Simulation summary

HfZr2GeO8 [I4/mmm] by evGW0@r2SCAN → calculated smallest direct gap 0.915 eV, median energy of the optical transitions 9.089 eV
C2HCl5 [Pnma], at 2 GPa by HSE06+D3 → calculated smallest direct gap 6.186 eV
ScAgTiSe4 [Imma], on the lattice of ScAgZrSe4 by PBE0 → calculated smallest direct gap 1.318 eV
Sr4PBiS [I4mm], at 3 GPa by PBEsol+D3(BJ) → calculated smallest direct gap 0.589 eV
Cd6OTe5 [P3m1] by DFT-HSE06 → calculated smallest direct gap 0.844 eV
CaF2 (calcium fluoride) [P6_3/mmc], at 8 GPa by DD-RSH-CAM → calculated smallest direct gap 12.13 eV; vs expt.: CaF2 (Fm-3m) at ambient pressure: smallest direct gap = 12.1 eV (far-UV reflectance)
Mg2CdSn2S5 (magnesium cadmium tin sulfide) [R3m] by GW (G₀W₀@HSE06) → calculated smallest direct gap 1.351 eV
As4GeS8 [F-43m], at 3 GPa by DFT-HSE06 → calculated smallest direct gap 2.140 eV, median energy of the optical transitions 4.638 eV